{"compound": "Cl2FLa", "space_group": "R3m", "method": "HSE06+D3", "mh* (harmonic average over directions) [m_e]": 1.232}
{"compound": "AuSbTe", "space_group": "C2/c", "method": "optB88-vdW", "remark": "doubtful: it includes the strain energy of another functional's geometry", "formation energy per atom [eV atom⁻¹]": -0.08}
{"compound": "SiSn", "space_group": "P4_122", "method": "r²SCAN", "mass density [g cm⁻³]": 4.523, "mean nearest-neighbor separation [Å]": 2.521, "cell parameter a [Å]": 6.014, "lattice constant c [Å]": 5.960, "avg. NN distance at the Sn site (4 neighbors) [Å]": 2.681}
{"compound": "tetragonal Mo5Si3", "space_group": "I4/mcm", "system": "+1.5% uniaxial strain along [110], other dimensions held", "method": "PET-OMat-S (machine-learned potential)", "strain energy Es [meV atom⁻¹]": 4.040, "uniaxial stress (+ tensile, − compressive) [GPa]": 5.914}
{"compound": "C5Mo6", "space_group": "C2/m", "method": "optB86b-vdW", "remark": "doubtful: it includes the strain energy of another functional's geometry", "formation energy per atom [eV atom⁻¹]": -0.03}
{"compound": "PdRuTi6", "space_group": "Pm-3", "method": "r²SCAN", "average DOS within approximately ±0.2 eV of the Fermi level [states/eV per atom]": 1.300}
{"compound": "Au2GaTi", "space_group": "P4/mmm", "method": "PBEsol+DMFT", "largest long-lived d-shell local moment in the paramagnetic state [Bohr magnetons]": 0.518, "maximum instantaneous local moment of a d shell [Bohr magnetons]": 1.693, "mass enhancement factor": 1.427}
{"compound": "Ba4Bi3LiO12", "space_group": "Im-3m", "system": "with the lattice vectors of LiBa4Ta3O12", "method": "GW (G0W0 from r²SCAN)", "calculated energy band gap [eV]": 2.56}
{"compound": "O8Ti3V", "space_group": "C222", "system": "(100)-plane biaxial strain: -2.25%", "method": "r²SCAN", "remark": "doubtful: the cells may be in different spin or electronic states, so their differences needn't come from the stated change", "average DOS within approximately ±0.4 eV of the Fermi level [states/eV per atom]": 0.229, "spin polarization near the Fermi level [%]": 98.49, "highest spin moment of any atom [Bohr magnetons]": 0.945, "strain energy Es [meV atom⁻¹]": 14.97}
{"compound": "Cd4Hg2S5Se", "space_group": "P3m1", "method": "PET-OMat-S (machine-learned potential)", "polycrystalline shear modulus in the Voigt-Reuss-Hill approximation [GPa]": 16.56, "VRH Young's modulus [GPa]": 44.78, "elastic constant C11 [GPa]": 73.34, "elastic constant C12 [GPa]": 41.60, "elastic constant C13 [GPa]": 35.57, "elastic constant C33 [GPa]": 81.89}
{"compound": "Cd2Hg2MgSe5", "space_group": "R3m", "method": "PET-OMat-S+D3(BJ) (machine-learned potential)", "remark": "without LO-TO splitting", "highest phonon wavenumber at q = 0 (without LO–TO splitting) [cm⁻¹]": 291}
{"compound": "La3Lu2O9Y", "space_group": "P3m1", "system": "(10-10)-plane biaxial strain: -3%", "method": "r²SCAN", "strain energy Es [meV atom⁻¹]": 8.765, "average in-plane stress (tensile positive) [GPa]": -3.244}
{"compound": "SSeTeZn3", "space_group": "Imm2", "system": "ε = +3% along [010], all other strain components zero", "method": "vdW-DF", "calculated energy band gap [eV]": 1.19}
{"compound": "BMn2", "space_group": "I4/mcm", "system": "-3% [100] uniaxial strain", "method": "GGA-PBEsol", "atomic volume [A^3/atom]": 8.5, "experimental value": "unstrained BMn2 (I4/mcm): volume = 9.29 Å³/atom (diffraction)"}
{"compound": "BiHSrZn", "space_group": "P3m1", "method": "optPBE-vdW", "atomic volume [A^3/atom]": 23.2}
{"compound": "Co3Fe7Ni3Pd", "space_group": "P4mm", "method": "PET-OMat-S (machine-learned potential)", "atomic volume [A^3/atom]": 11.7}
{"compound": "Br2Cl4Rb2Te", "space_group": "I4/mmm", "method": "optPBE-vdW", "mh* (harmonic average over directions) [m_e]": 1.521}
{"compound": "C10H18", "space_group": "P2_1/c", "method": "PET-OMAD-S+D3(BJ) (machine-learned potential)", "atomic volume [A^3/atom]": 7.0, "experimental value": "volume = 8.67 Å³/atom (150 K, diffraction)"}
{"compound": "Co3Cu6TiZr2", "space_group": "Fmmm", "system": "(001)-plane biaxial strain: -1.6%", "method": "r²SCAN", "atomic volume [A^3/atom]": 12.8}
{"compound": "C50H48N6Se2", "space_group": "P-1", "method": "mBEEF", "remark": "doubtful: it includes the strain energy of another functional's geometry", "formation energy per atom [eV atom⁻¹]": 0.00}
{"compound": "Fe17La2", "space_group": "R-3m", "system": "+2% biaxial strain parallel to (0001), zero out-of-plane strain", "method": "r²SCAN", "magnetic moment [μ_B/atom]": 2.22}
{"compound": "C2H8IN", "space_group": "C2/m", "system": "at 4.5 GPa", "method": "HSE06+D3(BJ)", "calculated energy band gap [eV]": 5.77}
{"compound": "Ba2GeS2Se2", "space_group": "P2_1/m", "method": "evGW0@PBEsol", "calculated energy band gap [eV]": 3.27}
{"compound": "BrI5Rb2V", "space_group": "I4mm", "method": "SevenNet-0 (machine-learned potential)", "remark": "doubtful: it relaxed to a cell whose proportions differ from the given one's by over 8%; without LO-TO splitting", "highest phonon wavenumber at q = 0 (without LO–TO splitting) [cm⁻¹]": 220}
{"compound": "Mg2RuH6", "space_group": "Fm-3m", "method": "r²SCAN", "atomic volume [A^3/atom]": 8.0}
{"compound": "Al2CoIr2MoTi2", "space_group": "P-4m2", "method": "GGA-PBEsol", "mass density [g cm⁻³]": 10.37, "mean nearest-neighbor separation [Å]": 2.603, "cell parameter a [Å]": 4.263, "lattice constant c [Å]": 6.073, "avg. NN distance at the Mo site (8 neighbors) [Å]": 2.633}
{"compound": "AgRu", "space_group": "Pm-3m", "method": "RPA@r²SCAN", "remark": "doubtful: it includes the strain energy of another functional's geometry", "relative energy E_rel (reference: P4/mmm structure) [meV atom⁻¹]": 210.8}
{"compound": "Au4V", "space_group": "C2/m", "system": "(100)-plane biaxial strain: +2%", "method": "GGA-PBEsol", "average DOS within approximately ±0.4 eV of the Fermi level [states/eV per atom]": 0.774, "highest spin moment of any atom [Bohr magnetons]": 2.064, "strain energy Es [meV atom⁻¹]": 6.542, "average in-plane stress (tensile positive) [GPa]": 2.998, "experimental value": "unstrained Au4V (I4/m): ordered moment = 1 μB (for V, pulsed-field magnetization)"}
{"compound": "Al3CoNi", "space_group": "P3m1", "method": "r²SCAN", "average DOS within approximately ±0.2 eV of the Fermi level [states/eV per atom]": 0.553, "polycrystalline shear modulus in the Voigt-Reuss-Hill approximation [GPa]": 93.42, "VRH Young's modulus [GPa]": 231.7, "elastic constant C11 [GPa]": 264.6, "elastic constant C12 [GPa]": 96.35, "elastic constant C13 [GPa]": 76.02}
{"compound": "CoPdPt2", "space_group": "P4/mmm", "method": "PET-OMat-S (machine-learned potential)", "remark": "without LO-TO splitting", "highest phonon wavenumber at q = 0 (without LO–TO splitting) [cm⁻¹]": 234}
{"compound": "GeRu3Si2Zr3", "space_group": "P-62m", "method": "PBEsol+DMFT", "calculated energy band gap [eV]": 0.00}
{"compound": "Bi2S3O10", "space_group": "C2/c", "system": "on the lattice of Bi2Se3O10", "method": "GGA-PBEsol", "conduction-band effective mass [m_e]": 1.82}